DFT results

At the PBE level, CdMnS2 (Cm) shows a largest spin moment on one atom of 4.012 μB.

According to PBE, Zr2Mn3Ge (Ama2) has a largest spin moment on one atom of 1.500 μB.

According to PBE, Zr$_{10}$V$_3$Ge (P6$_3$/mmc) has a largest spin moment on one atom of 0.000 μB.

At the PBEsol level, CdFeC$_2$O$_6$ (R-3) (constrained to the CaCdC$_2$O$_6$ lattice) shows a largest spin moment on one atom of 3.518 μB.

At the PBEsol level, Sr2FeSnO6 (P4/mmm) shows a largest spin moment on one atom of 2.821 μB.

According to PBE+U, Na$_4$Cu$_2$CrO$_6$ (Cm) has a largest spin moment on one atom of 2.910 μB.

According to r²SCAN, FeZn3Ge2O8 (P21/c) has a largest spin moment on one atom of 3.660 μB.

At the PBE+U level, Pb$_3$Cr$_2$Ge$_4$O$_{14}$ (P1) shows a largest spin moment on one atom of 2.890 μB.

According to LDA, CaMnSnO$_4$ (Imma) (uniaxial ε_[100] = +3%, ε$_⊥$ = 0) has a largest spin moment on one atom of 4.383 μB, an energy relative to the unstrained cell of 8.298 meV/atom and a uniaxial stress, positive in tension of 6.505 GPa.

According to HSE06, a sheet of Mn$_2$FeO$_6$ (remark: not the ground state) has a largest spin moment on one atom of 3.037 μB.

According to HSE06, Nd$_2$ZnTiO$_6$ (P4/mmm) (at 15 GPa) has a largest spin moment on one atom of 2.899 μB.

According to PBE+U, Gd$_3$Pd$_4$As$_4$ (Pmmm) has a largest spin moment on one atom of 6.920 μB.

At the PBE level, Ta$_4$Ni$_4$Si$_7$ (I4/mmm) shows a largest spin moment on one atom of 0.000 μB.

According to optB88-vdW, VBrCl (Cm) has a largest spin moment on one atom of 2.726 μB.

At the PBE level, KNaNiF4 (Fmm2) (-1.5% biaxial strain in the (001) plane, other dimensions held) shows a largest spin moment on one atom of 1.574 μB, an energy relative to the unstrained cell of 3.517 meV/atom and a mean in-plane stress, positive in tension of -2.114 GPa.

According to PBEsol, TaTi$_2$VO$_8$ (Cm) has a largest spin moment on one atom of 1.584 μB.

According to r²SCAN, Ba$_4$Y$_2$Co$_6$O$_{13}$ (Fmmm) has a largest spin moment on one atom of 2.500 μB.

At the PBE+U level, Lu$_2$Mn$_3$Sb$_3$O$_{14}$ (C2/m) shows a largest spin moment on one atom of 4.670 μB.

At the HSE03 level, KTiOSe (Pmm2) ((100) biaxial strain, ε = +1.5%) shows a largest spin moment on one atom of 0.874 μB.

According to PBEsol, Li2CoCl4 (Cmmm) (-3% biaxial strain in the (001) plane) has a largest spin moment on one atom of 2.440 μB. As measured, unstrained Li2CoCl4 (Cmmm) has an ordered moment of 2.1 μB (for Co, 1.5 K, zero-field neutron powder diffraction).

At the PBE level, MgCrAs (Pnma) shows a largest spin moment on one atom of 2.890 μB.

At the LDA level, Ruddlesden–Popper Sr$_3$Co$_2$O$_5$Cl$_2$ (remark: doubtful) shows a largest spin moment on one atom of 1.339 μB.

According to PBE, NiPdEuAs2 (#129) (with the lattice vectors of EuPdPtAs2) has a largest spin moment on one atom of 6.507 μB.

According to PBE+U, TlNiO$_2$F$_2$ (P2$_1$/m) has a largest spin moment on one atom of 1.410 μB.

At the PBE level, ZrCrMn (Amm2) shows a largest spin moment on one atom of 1.120 μB.

According to PBE+U, Ca$_3$VRuO$_7$ (I4mm) has a largest spin moment on one atom of 0.970 μB.

According to PBE+U, AgFe$_2$Co$_3$O$_8$ (R3m) has a largest spin moment on one atom of 4.240 μB.

At the PBE level, LuPt2Ni2In4 (P63/mmc) shows a largest spin moment on one atom of 0.000 μB.

According to PBE+U, PbV$_2$SnO$_7$ (Ima2) has a largest spin moment on one atom of 1.910 μB.

According to LDA, Na4Mn4PAs3 (P4mm) (-0.8% biaxial strain in the (100) plane) has a largest spin moment on one atom of 3.673 μB.

According to PBE+U, K$_2$Mn$_2$F$_7$ (Imma) has a largest spin moment on one atom of 4.640 μB.

According to PBE, Sc$_2$MnS$_4$ (Fd-3m) has a largest spin moment on one atom of 4.064 μB. When it is measured, the ordered moment is 5.27 μB (cubic spinel, single crystal, for Mn, 1.38 K, single-crystal neutron diffraction refinement).